Simulation summary

Task: estimate the PET-OMat-S (machine-learned potential) result for TaVPt2 (P4/mmm).
Answer: formation energy from the elements -0.58 eV/atom

Task: estimate the MACE-MPA-0 (machine-learned potential) result for CaPdPtGe2 (I-4m2) (remark: without LO-TO splitting).
Answer: maximum zone-center phonon frequency (no LO-TO splitting) 192 cm⁻¹

Q: What does PBEsol give for La6Bi3PS2 (C2/m)?
A: The density of states N(E) averaged over approximately EF ± 0.4 eV is 0.414 states/eV per atom.

Task: estimate the HSE06+D3(BJ) result for C10H22MgN4O16P4 (P-1) (at a pressure of 2 GPa).
Answer: calculated band-gap energy 5.66 eV

Q: What does rVV10 give for HfVPtS6 (Cm)?
A: The B0 is 42 GPa.

Q: What does LDA give for Pr2ZrO2 (I4/mmm) (remark: doubtful: the cells may be in different spin or electronic states, so their differences needn't come from the stated change)?
A: The magnetization M is 0.97 Bohr magnetons per atom.

Q: What does PBEsol give for Cr3Mo3Sn2 (R-3)?
A: The density of states N(E) averaged over approximately EF ± 0.4 eV is 0.807 states/eV per atom, the VRH shear modulus G is 103.6 GPa, the Young's modulus (Voigt–Reuss–Hill average) is 269.2 GPa, the stiffness matrix element C11 is 356.8 GPa, the stiffness matrix element C12 is 151.1 GPa and the stiffness matrix element C13 is 164.8 GPa.

Task: estimate the r2SCAN result for LiMnPO5 (P-1).
Answer: formation energy from the elements -2.33 eV/atom

Q: What does r2SCAN give for CuNbO3 (P2_1/c)?
A: The lowest photon energy hν with α ≥ 10 μm⁻¹ is 1.577 eV, the power reflection coefficient at 589 nm is 33.36 %, the optical constant n at 589 nm is 3.043, the optical constant n at 193 nm is 2.046 and the extinction coefficient at 193 nm is 1.443.

Task: estimate the PBEsol result for CuRuTa2 (P4/mmm).
Answer: density of states N(E) averaged over approximately EF ± 0.4 eV 0.862 states/eV per atom

Q: What does HSE06 give for Ca3GeO5 (P-43m) (biaxial ε∥ = -1%, (001) plane)?
A: The calculated smallest valence-to-conduction band gap at the same k-point is 4.172 eV, the strain energy per atom is 0.955 meV/atom and the average in-plane stress (σxx + σyy)/2 (tensile > 0) is -0.948 GPa.

Q: What does WC give for ZrAl6 (Fm-3m) (remark: doubtful)?
A: The density of states N(E) averaged over approximately EF ± 0.2 eV is 0.473 states/eV per atom.

Task: estimate the r²SCAN-L result for beta-ZrSi (Cmcm) (+0.75% [100] uniaxial strain).
Answer: V/N 17.7 A^3/atom
Experimentally, unstrained ZrSi (Cmcm) has a volume of 17.49 Å³/atom (diffraction).

Q: What does HSE06 give for KNiSbBr2Cl4 (C2)?
A: The average of the 6 shortest interatomic distances from the Ni site is 2.485 Å.

Task: estimate the PET-OMat-S (machine-learned potential) result for orthorhombic MnCoSi (Pnma) (biaxial ε∥ = +2%, (001) plane).
Answer: V/N 12.2 A^3/atom
Measurements on unstrained MnCoSi (Pnma) find a volume of 12.27 Å³/atom (diffraction).

Task: estimate the HSE06 result for Co5AlSi4 (P4/mmm).
Answer: magnetization M 0.42 Bohr magnetons per atom

Task: estimate the GW (G0W0@r²SCAN) result for Sr2NiPdSe4 (C2/m).
Answer: calculated band-gap energy 0.41 eV

Q: What does SevenNet-0 (machine-learned potential) give for Mg3Zn3Se5Te (P3m1)?
A: The formation energy from the elements is -0.93 eV/atom.

Q: What does r2SCAN give for Sn2CuIn2 (C2/m)?
A: The formation energy from the elements is 0.05 eV/atom.

Task: estimate the r2SCAN result for BaZrAs2 (P6_3/mmc) (biaxial ε∥ = -0.5%, (10-10) plane).
Answer: density of states N(E) averaged over approximately EF ± 0.2 eV 0.152 states/eV per atom, strain energy per atom 0.580 meV/atom and average in-plane stress (σxx + σyy)/2 (tensile > 0) -0.643 GPa

Q: What does r²SCAN+D3(BJ) give for C6H15Cl3CuN2O (Pna21) (at 1.5 GPa) (remark: without LO-TO splitting)?
A: The maximum zone-center phonon frequency (no LO-TO splitting) is 3399 cm⁻¹.

Q: What does PBEsol give for KCu4S3 (P4/mmm)?
A: The density of states N(E) averaged over approximately EF ± 0.2 eV is 0.461 states/eV per atom.

Task: estimate the PET-OMat-S (machine-learned potential) result for AgCu2Ru5 (Cm).
Answer: min. optical phonon freq. at Γ (imag. as negative) 74.12 cm⁻¹

Q: What does LDA give for Fe5Pt3 (P4/mmm)?
A: The magnetization M is 1.80 Bohr magnetons per atom.

Q: What does SevenNet-0 (machine-learned potential) give for AlPO4 (P6_422) (biaxial ε∥ = +1%, (0001) plane)?
A: The strain energy per atom is 0.972 meV/atom and the average in-plane stress (σxx + σyy)/2 (tensile > 0) is 1.071 GPa.

Q: What does PBEsol give for Ba2ZnO3 (Immm) (-1% uniaxial strain along [100])?
A: The calculated band-gap energy is 0.86 eV.

Task: estimate the PBEsol result for Ti2HfVN4 (R3m).
Answer: density of states N(E) averaged over approximately EF ± 0.2 eV 0.474 states/eV per atom

Task: estimate the SevenNet-0 (machine-learned potential) result for CdIn3Ir4Rh4Al4 (P-43m).
Answer: B0 183 GPa

Task: estimate the rVV10 result for CS14 (R-3m).
Answer: orientationally averaged effective hole mass (harmonic average) 2.918 m_e

Task: estimate the OFR2 result for Sn5Si4C (Imm2) (remark: doubtful: it includes the strain energy of another functional's geometry).
Answer: formation energy from the elements 0.42 eV/atom

Task: estimate the r2SCAN result for RuPt2Ni2Ga5 (P4mm) (at a pressure of 4 GPa).
Answer: unit cell dimension a 3.021 Å, c lattice constant 14.41 Å, crystal density 12.09 g/cm³, mean NN distance 2.542 Å, shortest Ru–X distance (X in the first shell) 2.553 Å and first-shell Ru bond distance (max.) 3.021 Å

Task: estimate the HSE06 result for Y2NbVO8 (I-4m2) (biaxial ε∥ = +0.5%, (110) plane).
Answer: V/N 13.9 A^3/atom